Simulation summary

formula & space group & system & theory & remark & result & observed \\
\hline
BeThN$_{2}$ & Pnma & - & DFT (r2SCAN) & - & magnetic moment 0.00 μB per atom & - \\
Li2Ta2Mo3Si2N10 & R3m & (0001) surface & DFT (PBEsol) & - & work function 5.77 eV & - \\
SrO & R-3m & - & DFT (r2SCAN) & - & shear modulus 52 GPa; Young's modulus 131 GPa & SrO (cubic, Fm-3m): Young's modulus = 143 GPa (293 K, polycrystal average from single-crystal data); SrO (rock salt, Fm-3m): shear modulus = 58.72 GPa (single crystal, 300 K, Hill average from single-crystal constants, ultrasonic pulse) \\
orthorhombic CaHfO3 & Pnma & no spin & DFT (r2SCAN) & - & volume 12.7 Å³ per atom & - \\
Ti4Au6N3 & P4/mmm & (001) surface & DFT (r2SCAN) & - & surface energy 0.63 J/m² & - \\
InGaTeSe & P$\bar{6}$m2 & - & hybrid DFT (HSE06) & - & computed least direct gap 1.27 eV; computed band gap with spin-orbit coupling 1.13 eV; density 4.94 g/cm³; energy above competing phases 29 meV/atom & - \\
HfVTe4 & P2/m & - & r2SCAN+rVV10 & - & magnetic moment 0.25 μB per atom & - \\
SnP2N4 & Cmm2 & (100) surface & r2SCAN+rVV10 & - & ionization energy 5.79 eV & - \\
Ni$_{2}$Se$_{3}$ & P$\bar{3}$1c & - & r2SCAN+rVV10 & - & shear modulus 38 GPa; Young's modulus 98 GPa & - \\
Hf$_{5}$Sb$_{3}$ & P6$_{3}$/mcm & (10$\bar{1}$1) slab & DFT (r2SCAN) & - & work function 3.73 eV & - \\
In$_{3}$AlP$_{4}$ & P$\bar{4}$3m & - & hybrid DFT (HSE06) & - & computed band gap 2.01 eV & In3AlP4 (alloy, P63mc): band gap = 2.05 eV (nanostructure, 300 K, cathodoluminescence) \\
Au2Nb4N3 & R-3m & - & revTPSS & - & formation energy -0.84 eV per atom & - \\
ZrBe$_{2}$ & I4$_{1}$/amd & - & DFT (r2SCAN) & - & volume 13.7 Å³ per atom & - \\
Ca$_{4}$Lu$_{2}$O$_{7}$ & R$\bar{3}$m & - & DFT (r2SCAN) & - & density 5.89 g/cm³; energy above competing phases 42 meV/atom; cohesive energy 6.26 eV/atom & - \\
CsScTe$_{2}$ & R$\bar{3}$m & element: Sc & DFT (r2SCAN) & - & mean screening shift of Sc 2p3/2 0.78 eV & - \\
Rh5Bi8 & P-1 & (110) surface & DFT (r2SCAN) & - & surface energy 0.66 J/m² & - \\
CsIr$_{4}$Al$_{3}$Ge & P4/nmm & - & r2SCAN+rVV10 & - & magnetic moment 0.00 μB per atom & - \\
PaVO5 & Pma2 & - & DFT (r2SCAN) & - & volume 13.5 Å³ per atom & - \\
W9Au6Si16 & I4/mmm & (001) surface, another cut & DFT (r2SCAN) & - & work function 4.93 eV & - \\
Nb$_{5}$Ge$_{4}$ & Pnma & - & DFT (r2SCAN) & - & magnetic moment 0.00 μB per atom & - \\
Fe2Ga2S5 & P-3m1 & - & r2SCAN+rVV10 & - & largest atomic moment 3.35 μB; magnetisation 0.00 T & - \\
rock-salt CaSe & Fm-3m & - & the study of doping limits (r2SCAN, against HSE06's band edges) & - & p-type doping limit above the valence-band top -0.55 eV; n-type doping limit below the conduction-band bottom -1.19 eV; higher doping limit -0.55 eV & - \\
FeCo$_{11}$ & P$\bar{6}$2m & - & DFT (r2SCAN) & - & largest atomic moment 2.88 μB; magnetisation 1.98 T; size of the spin polarisation at Fermi level 67 %; lead of parallel spins over the best other order 86 meV per magnetic atom & - \\
Zr$_{3}$Ru$_{4}$Bi & P4/mmm & (0 0 1) slab & RPBE & on (001), next to Ru and Zr & barrier to splitting adsorbed N2 in RPBE 1.11 eV; barrier to splitting gaseous N2 in RPBE 0.52 eV; energy of N2's fragments side by side in RPBE -0.76 eV; transition-state energy for splitting N2 in RPBE 0.52 eV & - \\
SrPt3O6 & Cmmm & ion: O, by: vacancy, directions: 1 & r2SCAN (on a learned potential's structures, which DFT didn't relax again where its forces were small, with any size correction from that potential's own relaxations) & - & migration barrier for O by vacancies along the easiest path 2.68 eV & - \\
Ti$_{2}$BO & R$\bar{3}$m & (01$\bar{1}$8) slab & DFT (r2SCAN) & - & surface energy 1.91 J/m² & - \\
Rh2SnAs & P21/m & (10-1) surface & r2SCAN+rVV10 & - & surface energy 1.66 J/m² & - \\
WSi & P4/nmm & arsenic dissolved at low concentration & DFT (r2SCAN) & - & heat of solution of As 0.35 eV; heat of solution of As at saturation 0.51 eV; change of volume by one atom of As 2.7 Å³; excess of the heat at saturation over that from the element 0.16 eV & - \\
LiGdMgN2 & P3m1 & - & hybrid DFT (HSE06) & - & computed least direct gap 3.38 eV; computed band gap with spin-orbit coupling 2.61 eV & - \\
ScSiTeSe$_{2}$ & P$\bar{1}$ & - & an optimally tuned hybrid with spin-orbit coupling & - & computed band gap 1.84 eV & - \\
KIn$_{3}$Cr$_{2}$V$_{2}$Cl$_{12}$ & C2 & - & DFT (r2SCAN) & - & shear modulus 15 GPa; Young's modulus 39 GPa & - \\
Zn2Be4SeS5 & Cm & - & r2SCAN+rVV10 & - & volume 16.3 Å³ per atom & - \\